Calculated properties

trigonal Rb3Ta2NbO9 (P-3m1) (cell parameters taken from K3Ta2NbO9) was studied in HSE06@PBE, where its calculated band gap equals 3.67 eV.
Within PBEsol, In4P2AsSb (P-4m2) (at 4 GPa) is found to have a volume of 26.6 Å³/atom.
CuPt-type In0.5Ga0.5As (ε_biax = +1.5% in the (0001) plane) was studied in PBEsol, where its energy relative to the unstrained cell equals 4.210 meV/atom and its mean in-plane stress, positive in tension equals 1.788 GPa.
rhombohedral Li2NbAsO6 (R-3) was studied in SevenNet-l3i5 (machine-learned potential), where its bulk modulus equals 164 GPa.
trigonal ordered In0.5Al0.5P (P3m1) (ε_biax = +2% in the (11-20) plane) was studied in PBE+D3(BJ), where its calculated smallest direct gap equals 1.259 eV. In experiments on In0.5Al0.5P (alloy, F-43m), the smallest direct gap is 2.61 eV (film, 6e+17 carriers per cm³, p-type cladding layer in laser structure, photoreflectance).
hexagonal ZrSi (P63/mmc) was studied in PET-MAD-S 1.6 (machine-learned potential), where its energy of formation equals -0.28 eV/atom. When ZrSi (B27 orthorhombic, Pnma) is measured, the formation enthalpy is -35 kcal/mol.
Within PBEsol, TiSiO4 (Cmmm) (+1.5% uniaxial strain along [001]) is found to have a longest distance from O to its first shell of neighbours of 1.986 Å and a mean transverse strain of -0.457 %.
orthorhombic WMoIrCoCu4 (Amm2) (+1% biaxial strain parallel to (001), zero out-of-plane strain) was studied in r2SCAN, where its mean distance to the nearest neighbour equals 2.502 Å, its shortest distance from Mo to its first shell of neighbours equals 2.491 Å and its longest distance from Mo to its first shell of neighbours equals 2.751 Å.
Within optB88-vdW, trigonal MgAl2SiO6 (P-3m1) is found to have a mean electron mass of 0.48 m_e.
hexagonal CoAg (P-6m2) was studied in optB88-vdW, where its net moment equals 0.83 μB/atom.
A nanosheet of GaTe (+0.75% in-plane biaxial strain) was studied in PBE+D3(BJ), where its hole mass (harmonic mean over directions) equals 1.864 m_e, its energy relative to the unstrained cell equals 0.891 meV/atom and its mean in-plane stress, positive in tension equals 0.537 N/m.
B2 IrAl (Pm-3m) was studied in WC, where its mean Fermi velocity equals 4.548 10⁵ m/s.
Within PBEsol, CaHfCd2Sn4 (P4/mmm) is found to have an energy of formation of -0.28 eV/atom.
Within LDA, cubic CdZnV4O8 (F-43m) is found to have a volume of 10.2 Å³/atom.
Within LDA, monoclinic ZrPtS4 (P2/m) (uniaxial strain ε = -1.2% along [010]) is found to have a calculated smallest direct gap of 0.669 eV.
tetragonal InSc2GaN4 (I-4m2) was studied in MACE-MPA-0 (machine-learned potential), where its energy of formation equals -0.86 eV/atom.
trigonal Sn6S5Se (P-3m1) was studied in PET-OMAD-S (machine-learned potential), where its volume equals 24.0 Å³/atom.
tetragonal BaSrTi2O6 (P4/mmm) (ε_biax = +1.5% in the (001) plane) was studied in r2SCAN, where its mean electron mass equals 0.61 m_e.
Within LDA, GaAl3O6 (Pm) is found to have a calculated smallest direct gap of 3.066 eV. In the lab, GaAl3O6 (alloy, R-3c) shows a band gap of 7.88 eV (film, XPS energy-loss onset).
Within PBEsol, monoclinic Ga4Al2Sb2PN3 (Pm) (uniaxial strain ε = +2.4% along [001]) is found to have a volume of 18.4 Å³/atom.
orthorhombic Al3BP2As2 (Pmm2) was studied in PBEsol (remark: doubtful), where its mean electron mass equals 0.36 m_e.
CsCl-type LiAu was studied in PBE+SOC, where its density of states within about 0.2 eV of the Fermi level equals 0.231 states/eV per atom and its mean Fermi velocity equals 11.06 10⁵ m/s.
orthorhombic HfZrTiN3 (Imm2) (+1.5% biaxial strain parallel to (001), zero out-of-plane strain) was studied in PBEsol, where its density of states within about 0.2 eV of the Fermi level equals 0.392 states/eV per atom, its energy relative to the unstrained cell equals 9.520 meV/atom and its mean in-plane stress, positive in tension equals 9.303 GPa.
Within PBEsol, rhombohedral Sc2O3 (R-3c) (remark: without LO-TO splitting) is found to have a top optical phonon of 638 cm-1. When Sc2O3 (Ia-3) is measured, the highest zone-centre phonon is 669 cm⁻¹ (powder, Raman).
Within GFN1-xTB (tight binding), monoclinic ordered Ge0.125Si0.875 (Pm) (+4.5% shear deformation between [010] and [100]) is found to have an energy relative to the unstrained cell of 4.687 meV/atom and a shear stress of 1.490 GPa.
cubic PtGe (F-43m) was studied in PET-MAD-S 1.6 (machine-learned potential), where its volume equals 21.6 Å³/atom. In experiments on PtGe (Pnma), the volume is 16.08 Å³/atom (diffraction).
Within r2SCAN, orthorhombic ordered Zr0.25Ti0.75Si (Cmc21) is found to have a lattice constant a of 7.354 Å, a lattice constant b of 10.17 Å, a lattice constant c of 6.653 Å, a density of 4.636 g/cm³, a mean distance to the nearest neighbour of 2.495 Å and a shortest distance from Zr to its first shell of neighbours of 2.635 Å.
rhombohedral Ba4PdO6 (R-3c) (+2.4% biaxial strain parallel to (10-10), zero out-of-plane strain) was studied in r2SCAN (remark: doubtful), where its mean electron mass equals 2.37 m_e.
Within r2SCAN, hexagonal WC is found to have a resistivity times mean free path, ρλ (along c) of 29.85 10⁻¹⁶ Ω m².
tetragonal ordered GeSe0.5Te0.5 (P4/mmm) (at p = 1.5 GPa) was studied in r2SCAN, where its lattice constant a equals 4.073 Å, its lattice constant c equals 5.759 Å, its density equals 6.114 g/cm³ and its mean distance to the nearest neighbour equals 2.879 Å.
Within vdW-DF-C09, antifluorite Li2Se (Fm-3m) is found to have a lowest optical phonon at the zone centre (negative if imaginary) of 283.4 cm⁻¹.
SrSiN2 (P4/nmm) was studied in PET-MAD-S 1.6 (machine-learned potential) (remark: without LO-TO splitting), where its top optical phonon equals 947 cm-1.